Calculated properties

## S3 W1 (P4/ncc), nanosheet, 2 layers
HSE06@PBE results
ionization potential: 5.94 eV

## I1 S1 Sb1 (Pnma)
PBE+D3(BJ) results
lattice constant a: 8.434 Å
lattice constant b: 4.056 Å
lattice constant c: 10.11 Å
experiment: a = 8.533, b = 4.104, c = 10.142 Å (powder, 300 K, synchrotron XRD, on the paper's own axes)

## Ga1 S1 Te1 Tl1 (R3m), nanosheet, 1 layer
LDA results
remark: doubtful: it includes the strain energy of another functional's geometry
formation energy: -0.17 eV/atom

## (110)-oriented chalcopyrite Ga2PAs surface (I-42d), 17.7 Å film
GGA-PBEsol results
electron affinity: 4.23 eV